Calculated properties

DFT (PBE) run on half-Heusler TiNiGe finished: computed lowest direct band-gap energy E_dir = 1.378 eV
DFT (PBE) run on Ga4AsSb3 (Amm2, no. 38), Amm2-ordered, unlike-pair fraction 42% finished: relative energy vs. Pmm2 ordering = 6.807 meV atom⁻¹
r2SCAN meta-GGA run on Heusler Co2MnSi (Fm-3m) finished: atomic volume = 11 Å^3/atom [experiment: volume 11.09 Å³/atom (diffraction)]
HSEsol run on cubic dirubidium hexafluoromanganate, -0.8% isotropic strain within the (111) plane finished: net magnetization = 0.3 μ_B/atom
DFT (PBEsol) run on WMoRuO9 (P4mm, no. 99) finished: ρ_calc = 5.415 g cm⁻³, mean nearest-neighbour distance = 1.882 Å, lattice parameter along the a axis = 3.773 Å, unit-cell edge length c = 11.30 Å, average distance from the Ru site to its 6 nearest neighbors = 1.881 Å
DFT (PBE) run on Cd7S2Se5 (Immm), Immm order with 43% unlike pairs finished: formation energy = -0.5 eV/atom
DFT (PBE) run on Co2Cu2AlGaAs2 (Pm, no. 6), +1.2% isotropic strain within the (100) plane finished: computed Eg = 0.0 eV
DFT (PBEsol) run on SnGeTe2 (Pm, no. 6) finished: atomic volume = 29 Å^3/atom
r2SCAN meta-GGA run on ThAu2 (P6/mmm, no. 191), pressurized to 3 GPa (remark: without LO-TO splitting) finished: maximum zone-center phonon frequency (no LO-TO splitting) = 149 cm-1
DFT (PBEsol) run on Ba3HfZr2O9 (Cmmm, no. 65) finished: first-shell Hf bond distance (max.) = 2.088 Å
SevenNet-0 (machine-learned potential) run on ScInGa2O6 (P-3m1, no. 164) finished: formation energy = -2.2 eV/atom
PET-OMat-S+D3(BJ) (machine-learned potential) run on Cd5S2Se2Te (R3m, no. 160) finished: wavenumber of the lowest-lying optical phonon at the Brillouin zone centre (negative if imaginary) = 19.78 cm-1
DFT (PBEsol) run on aluminium tantalate (Cmc21, no. 36), pressurized to 5 GPa finished: ρ_calc = 6.566 g cm⁻³, mean nearest-neighbour distance = 1.831 Å, average distance from the Al site to its 7 nearest neighbors = 2.191 Å [experiment: AlTaO4 (alumotantite, Pbcn) at ambient pressure: density 7.47 g/cm³]
DFT-LDA run on CsLiCu2Cl6 (I-4m2), at 1.5 GPa finished: atomic volume = 20 Å^3/atom
DFT (PBEsol) run on Sr2ScVO6 (P4/mmm, no. 123) finished: average DOS within approximately ±0.2 eV of the Fermi level = 0.120 states/eV per atom
DFT (PBE) run on WNiAl2 (Fm-3m, no. 225) finished: atomic volume = 14 Å^3/atom
PET-OMat-S (machine-learned potential) run on MgCdSc4Se8 (F-43m, no. 216) finished: bulk modulus K = 58 GPa
LDA (VWN) run on Y6ScInN8 (R-3m) finished: harmonic average of the effective mass of holes over crystal directions = 0.633 m_e
DFT (PBEsol) run on PbSbAsO6 (P-31c, no. 163), -1.2% isotropic strain within the (0001) plane finished: conduction-band effective mass = 0.36 m_e
DFT (PBE) run on IrSb3 (Im-3) finished: modulus of rigidity (Hill average) = 60.16 GPa, E_VRH = 149.9 GPa, elastic stiffness coefficient c11 = 195.4 GPa, elastic stiffness coefficient c12 = 49.62 GPa, elastic stiffness coefficient c44 = 52.91 GPa, ν_VRH = 0.246
PBE+D3(BJ) run on TiPtS2Se2 (Pm) finished: atomic volume = 19 Å^3/atom
revTPSS run on Co3V4Sn4 (P3m1, no. 156), lattice parameters set to Co3Ni4Sn4 values (remark: doubtful) finished: net magnetization = 0.1 μ_B/atom
SevenNet-0+D3(BJ) (machine-learned potential) run on Sn3CO8 (C2, no. 5) (remark: without LO-TO splitting) finished: maximum zone-center phonon frequency (no LO-TO splitting) = 1123 cm-1
DFT (PBE) run on wurtzite ZnTe (P63mc) finished: wavenumber of the lowest-lying optical phonon at the Brillouin zone centre (negative if imaginary) = 43.06 cm-1